DFT (PBEsol) predicts that LaRu2P2 in I4/mmm, no. 139 has a volume of 17.1 Å³/atom.
r2SCAN meta-GGA predicts that Sc2Cu4AlGa5 in Cmmm, no. 65 has a volume of 15.3 Å³/atom.
PET-OMAD-S+D3(BJ) (machine-learned potential) predicts that Al4Se3STe2 in Cm, no. 8 has a volume of 25.4 Å³/atom.
DFT (PBEsol) gives Hg4SSe3 in Amm2 a volume of 28.2 Å³/atom.
DFT (PBEsol) gives YPd2Zn5 in C2/m a volume of 16.6 Å³/atom.
DFT (PBEsol) predicts that Au5AgZn4 in P4/mmm, no. 123 has a volume of 15.6 Å³/atom.
DFT (PBEsol) predicts that InGa2N2As in P3m1, no. 156 has a volume of 16.1 Å³/atom.
PET-MAD-S 1.6 (machine-learned potential) predicts that USi3 in Pm-3m, no. 221 has a volume of 16.1 Å³/atom. Measurements on USi3 (Pm-3m) find a volume of 16.44 Å³/atom (diffraction).
DFT (PBEsol) gives TiRhAs in P-62m, no. 189 a volume of 14.7 Å³/atom. In the lab, TiRhAs (Pnma) shows a volume of 14.88 Å³/atom (diffraction).
r2SCAN meta-GGA gives W6PtAl in Pm-3, no. 200 a volume of 15.6 Å³/atom.
HISS gives V6AlFeN2 in Amm2, no. 38 a volume of 11.0 Å³/atom.
r2SCAN meta-GGA predicts that Ti4Fe4Co3IrIn4 in P-43m, no. 215 has a volume of 13.9 Å³/atom.
GAM predicts that Pt5Ga3 in Pbam, no. 55 has a volume of 15.2 Å³/atom. Experiment gives Pt5Ga3 (Cmmm) a volume of 14.74 Å³/atom (diffraction).
r2SCAN meta-GGA gives Nb2TaMo2W4 in C2/m, no. 12 a volume of 16.4 Å³/atom.
WC predicts that Al2InSi3C3N3 in P31m, no. 157 has a volume of 11.1 Å³/atom.
PET-OMat-S (machine-learned potential) gives CoPt4 in I4/m, no. 87 a volume of 14.9 Å³/atom.
DFT (PBEsol) predicts that CaYPt4Sn2 in P-6m2, no. 187 has a volume of 19.8 Å³/atom.
SevenNet-0 (machine-learned potential) predicts that Sc8Ru2ZnCu in I4/mmm, no. 139 has a volume of 20.1 Å³/atom.
MACE-MPA-0 (machine-learned potential) predicts that Mn3FeCo10 in Pm, no. 6 has a volume of 10.8 Å³/atom.
HSE06 hybrid DFT gives AlN in P42/mnm, no. 136 a volume of 10.8 Å³/atom. As measured, AlN (P63mc) has a volume of 10.43 Å³/atom (diffraction).
DFT (PBEsol) predicts that CuVO3 in Cm, no. 8 has a volume of 14.9 Å³/atom.
r2SCAN+D3(BJ) predicts that Be4B in P4/nmm, no. 129 has a volume of 7.7 Å³/atom. Experiment gives it a volume of 8.00 Å³/atom (diffraction).
SevenNet-0 (machine-learned potential) predicts that alpha-UO3 in P-3m1, no. 164 has a volume of 13.0 Å³/atom. Experiment gives UO3 (Pm-3m) a volume of 18.06 Å³/atom (diffraction).
PET-OMat-S (machine-learned potential) gives Ta6NiGe2 in P-62m a volume of 16.7 Å³/atom.